Calculated properties

[HSE06] cubic Li3Bi (space group Fm-3m, No. 225): calculated VBM–CBM gap = 0.8 eV [measured: band gap = 0.7 eV (thermal gap)]
[r2SCAN+rVV10] PbCdSe2 (space group P3m1): first-step gravimetric O2 capacity = 10.1 %
[r2SCAN+U] cubic ZrMo2O8 (space group P213, No. 198): ρ = 3.51 g/cm3, signed distance to the hull of all other phases (positive above) = 11 meV atom⁻¹ [measured: ZrMo2O8 (monoclinic, C2/c): density = 4.771 g/cm³ (powder, X-ray density, X-ray diffraction)]
[r2SCAN+U] Rb2FeF5 (space group Pnma, No. 62): atomic volume = 16 Å³ per atom [measured: volume = 16.48 Å³/atom (diffraction)]
[PBE] Tl3Ag5Se4 (space group Pm, No. 6): ρ = 7.86 g/cm3, signed distance to the hull of all other phases (positive above) = 28 meV atom⁻¹, energy of cohesion = 2.61 eV per atom
[r2SCAN+U] Na2Lu2FeO5 (space group P1): ρ = 6.82 g/cm3, signed distance to the hull of all other phases (positive above) = 32 meV atom⁻¹
[r2SCAN+rVV10] K2NiBr3Cl (space group Immm, No. 71): atomic volume = 28 Å³ per atom
[PBE] LaHTe (space group P63/mmc, No. 194): enthalpy of formation = -1.3 eV per atom